Simulation summary

CdHgZn₂S₄ [P3m1] was studied in DFT (PBE), where its harmonic average of the effective mass of holes over crystal directions equals 0.323 m₀. Cu₅NiSn₂ [Pmm2] (+1.2% uniaxial strain along [001]) was studied in DFT (PBEsol), where its average volume per atom equals 13.6 Å³ per atom. Within AM05, LuPb2VO6 [P4/mmm] is found to have an electronic density of states near the Fermi level (within about 0.2 eV) of 0.156 states/eV per atom. Within DFT (PBE), Nb3V3As2 [R32] is found to have a bulk modulus of 181 GPa. An ultrathin sheet of Ga₂Te₂ClI (+0.75% biaxial strain in its plane) was studied in rSCAN, where its calculated Eg equals 2.01 eV. Within DFT (PBE), AuGaSTe [R3m] (on the lattice of AuInSTe) is found to have a mean distance to the closest neighbouring atom of 2.469 Å. Rh2NiCu [Cm] (-0.75% uniaxial strain along [100]) was studied in DFT (PBE), where its calculated Eg equals 0.00 eV. Within MACE-MPA-0 (machine-learned potential), SnGe₂O₆ [C222] is found to have an average volume per atom of 18.7 Å³ per atom. scandium oxysulfide [P6₃/mmc] (+1% uniaxial strain along [1-100]) was studied in HSEsol, where its calculated Eg equals 3.16 eV. zirconium silicon sulfide [P4/nmm] (+2.4% biaxial strain in the (001) plane) was studied in DFT (PBEsol), where its εzz (z normal to the (001) plane) equals -1.312 %. Within PET-OMat-S (machine-learned potential), rhombohedral LAO (+1.6% biaxial strain in the (0001) plane) is found to have a strain energy per atom of 7.073 meV/atom and an average in-plane stress (tensile positive) of 6.194 GPa. MnAl₂B₆ [R3̄m] was studied in r2SCAN meta-GGA (remark: doubtful), where its formation energy from the elements equals -0.11 eV per atom. cubic SrTiO3 [Pm-3m] (+1% uniaxial strain along [111]) was studied in GW (G0W0 from PBE), where its calculated Eg equals 3.36 eV. When unstrained SrTiO3 (cubic perovskite, Pm-3m) is measured, the band gap is 3.2 eV. ZnCdW₂O₈ [P2] (-0.8% uniaxial strain along [100]) was studied in r2SCAN meta-GGA, where its effective mass of electrons equals 1.97 m₀. Within DFT (PBEsol), Ga₂NAs [R3m] (-0.75% uniaxial strain along [1-100]) is found to have an electronic density of states near the Fermi level (within about 0.2 eV) of 0.135 states/eV per atom. Mo4IrPt2Ag [Pmm2] was studied in r2SCAN+rVV10, where its calculated Eg equals 0.00 eV. Ba₃TaTi₂O₉ [P4/mmm] (+1.5% uniaxial strain along [110]) was studied in DFT (PBE), where its unit cell dimension a equals 4.090 Å, its c equals 12.24 Å, its density equals 6.754 g/cm^3, its mean distance to the closest neighbouring atom equals 2.175 Å, its min. Ti–1NN distance equals 1.966 Å and its maximum distance from Ti to its first-shell neighbors equals 2.154 Å. InGaAl₂O₆ [R3] (-1.2% biaxial strain in the (0001) plane) was studied in MACE-MPA-0 (machine-learned potential), where its strain energy per atom equals 4.097 meV/atom and its average in-plane stress (tensile positive) equals -5.600 GPa. C [Fd-3m] was studied in r2SCAN+rVV10 (remark: without LO-TO splitting), where its highest phonon wavenumber at q = 0 (without LO–TO splitting) equals 1326 cm^-1. Experimentally, it has a highest zone-centre phonon of 1332 cm⁻¹ (diamond, single crystal, T2g, Raman). Within DFT (PBEsol), BaSe3 [P-421m] (+1.5% uniaxial strain along [100]) is found to have a lowest ω_opt(Γ) (< 0 if imaginary) of 57.08 cm^-1. Tl₃TiF₆ [Fm3̄m] was studied in SevenNet-l3i5 (machine-learned potential), where its formation energy from the elements equals -2.44 eV per atom. Ba₄TlCdSn₂ [R3̄m] was studied in SevenNet-0 (machine-learned potential) (remark: without LO-TO splitting), where its highest phonon wavenumber at q = 0 (without LO–TO splitting) equals 59 cm^-1. lithium arsenide [Fm3̄m] was studied in DFT-LDA (remark: without LO-TO splitting), where its highest phonon wavenumber at q = 0 (without LO–TO splitting) equals 394 cm^-1. Within DFT (PBE), LaIrGe₃ [I4mm] (at 6 GPa) is found to have a unit cell dimension a of 4.397 Å, a c of 10.00 Å, a density of 9.430 g/cm^3, a mean distance to the closest neighbouring atom of 2.577 Å, a min. Ir–1NN distance of 2.389 Å and a maximum distance from Ir to its first-shell neighbors of 2.444 Å. In experiments on LaIrGe3 (I4mm) at ambient pressure, a = 4.434 Å (single crystal, 300 K, single-crystal X-ray diffraction). Mo2SSe3 [P3m1] was studied in PBE+D3(BJ), where its formation energy from the elements equals -0.76 eV per atom. wurtzite indium(III) antimonide (-1% biaxial strain in the (0001) plane) was studied in r2SCAN meta-GGA, where its lowest ω_opt(Γ) (< 0 if imaginary) equals 30.82 cm^-1. In₄AlAs₅ [I4̄m2] was studied in DFT (PBEsol), where its average volume per atom equals 27.0 Å³ per atom. Mn₃NiSb₃As₅ [Pm] was studied in PET-OMat-S (machine-learned potential) (remark: not the ground state), where its formation energy from the elements equals -0.12 eV per atom. Within SevenNet-l3i5 (machine-learned potential), In₂GaAlO₆ [P6̄m2] (at 4 GPa) is found to have a lowest ω_opt(Γ) (< 0 if imaginary) of 86.86 cm^-1. CdZnTe2 [R3m] (-4.5% biaxial strain in the (0001) plane) was studied in SevenNet-0+D3(BJ) (machine-learned potential), where its average volume per atom equals 29.8 Å³ per atom. Within r2SCAN meta-GGA, Mg₂FeNbO₆ [P2₁/m] is found to have a net spin moment of 0.00 μ_B/atom. Within HSE06@PBE, AlB₃N₄ [Pm] (-2% uniaxial strain along [100]) is found to have a calculated minimum direct band gap of 5.043 eV.